According to B3LYP, rhombohedral trinickel disulphide has a ΔE$_{f}$ of -0.35 eV/atom. Measurements on Ni3S2 (R32) find a formation enthalpy of -0.43 eV/atom.
According to optB88-vdW, Pd2Al in Pnma has a ΔE$_{f}$ of -0.83 eV/atom.
At the r²SCAN0 level, WOCl4 in I4 shows a ΔE$_{f}$ of -1.31 eV/atom. As measured, it has a formation enthalpy of -671.11 kJ/mol (single crystal, 298.15 K, solution calorimetry).
According to DFT (LDA), LuNi in Pnma has a ΔE$_{f}$ of -0.50 eV/atom. Measurements on it find a formation enthalpy of -95 kJ/mol, or -0.49 eV per atom (give or take 0.023, by high-temperature direct synthesis calorimetry).
At the rev-vdW-DF2 level, orthorhombic zinc germanium dinitride shows a ΔE$_{f}$ of -0.29 eV/atom.
At the DFT (LDA) level, CeNiC2 in Amm2 shows a ΔE$_{f}$ of -0.25 eV/atom.
According to revTPSS, chromium tetraphosphide in C2/c has a ΔE$_{f}$ of -0.29 eV/atom.
According to PET-OMATPES (a learned potential that was trained on r²SCAN), at its own relaxed structure and not DFT's, Heusler Pd2TiSn in Fm-3m has a ΔE$_{f}$ of -0.61 eV/atom.
According to vdW-DF2, AlB2-type MnB2 in P6/mmm has a ΔE$_{f}$ of -0.16 eV/atom. As measured, it has a formation enthalpy of -94.14 kJ/mol (298 K).
At the LAK level, Cs$_{2}$ZnSn$_{3}$Se$_{8}$ in P2$_{1}$2$_{1}$2$_{1}$ shows a ΔE$_{f}$ of -0.78 eV/atom.
According to DFT (r2SCAN), ferroselite (iron diselenide) has a ΔE$_{f}$ of -0.30 eV/atom. As measured, it has a formation enthalpy of -108.7 kJ/mol (powder, 298.15 K, assessed thermochemical data).
At the OFR2 level, L12 Pd$_{3}$Sn in Pm-3m shows a ΔE$_{f}$ of -0.51 eV/atom.
At the vdW-DF-cx level, cotunnite-type strontium dihydride shows a ΔE$_{f}$ of -0.62 eV/atom. As measured, it has a formation enthalpy of -0.6301 eV/atom (298 K).
According to r²SCAN+rVV10, dinickel orthosilicate spinel has a ΔE$_{f}$ of -2.01 eV/atom. As measured, it has a formation enthalpy of -1390 kJ/mol (powder, 298.15 K).
According to hybrid DFT (HSE06), tetragonal pentatantalum trisilicide has a ΔE$_{f}$ of -0.74 eV/atom. In experiments on it, the formation enthalpy is -335 kJ/mol (298 K).
At the B3LYP level, gamma-disilver tungstate shows a ΔE$_{f}$ of -1.45 eV/atom. In experiments on Ag2WO4 (phase not stated), the formation enthalpy is -221.2 kcal/mol (298 K).
At the SCAN level, monoclinic potassium chlorate(V) shows a ΔE$_{f}$ of -0.82 eV/atom. Measurements on it find a formation enthalpy of -0.82444 eV/atom (298.15 K).
According to HSE06+D3, dinickel boride in I4/mcm has a ΔE$_{f}$ of -0.27 eV/atom. In experiments on it, the formation enthalpy is -63.8 kJ/mol, or -0.22 eV/atom (tetragonal, 298 K).
At the rVV10 level, monazite-type lead(II) chromate shows a ΔE$_{f}$ of -1.85 eV/atom. When it is measured, the formation enthalpy is -915 kJ/mol (monoclinic).
At the r²SCAN+D4 level, CsYZnSe$_{3}$ in Cmcm shows a ΔE$_{f}$ of -1.66 eV/atom.
At the PBE0 level, ThSi2 in P6/mmm shows a ΔE$_{f}$ of -0.66 eV/atom. As measured, it has a formation enthalpy of -174.1 kJ/mol (hexagonal, 298 K).
According to DFT (r2SCAN), thallium bismuth ditelluride in R-3m has a ΔE$_{f}$ of -0.36 eV/atom.
At the HSEsol level, mercury(II) telluride in F-43m shows a ΔE$_{f}$ of -0.27 eV/atom. Experimentally, it has a formation enthalpy of -33.89 kJ/mol.
At the revPBE level, ordered Mg$_{0.75}$Cd$_{0.25}$ in P6$_{3}$/mmc shows a ΔE$_{f}$ of -0.07 eV/atom. When it is measured, the formation enthalpy is -22 kJ/mol for Mg3Cd, or -0.058 eV/atom (D019).
According to DFT (r2SCAN), WAl$_{4}$ in Cm has a ΔE$_{f}$ of -0.15 eV/atom.
At the RPBE level, alpha-Bi$_{2}$O$_{2}$(SeO$_{3}$) in Aem2 (remark: it relaxed far from the starting structure) shows a ΔE$_{f}$ of -0.99 eV/atom. Measurements on it find a formation enthalpy of -959.49 kJ/mol (298.15 K, determinations scatter widely, none recommended, calorimetry).
According to hybrid DFT (HSE06), Ca3Cr2Si3O12 in Ia-3d has a ΔE$_{f}$ of -2.96 eV/atom. In experiments on it, the formation enthalpy is -6034.6 kJ/mol (uvarovite, 298 K).
According to LAK, zircon-type ZrSiO$_{4}$ has a ΔE$_{f}$ of -3.43 eV/atom. Experimentally, it has a formation enthalpy of -2033.4 kJ/mol (zircon).
At the HSEsol level, half-Heusler GdPdBi shows a ΔE$_{f}$ of -1.16 eV/atom.
According to revPBE, Fe$_{3}$Al$_{2}$Si$_{4}$ in Cmcm has a ΔE$_{f}$ of -0.39 eV/atom.
According to DFT-PBEsol, demicheleite-(I) (bismuth thioiodide) in Pnma has a ΔE$_{f}$ of -0.43 eV/atom. In experiments on it, the formation enthalpy is -121.2 kJ/mol (powder, 298 K, EMF with an ionic-liquid electrolyte).
According to SCAN, chalcopyrite cadmium germanium diarsenide has a ΔE$_{f}$ of -0.12 eV/atom. As measured, CdGeAs2 (I-42d) has a formation enthalpy of -64.8 kJ/mol.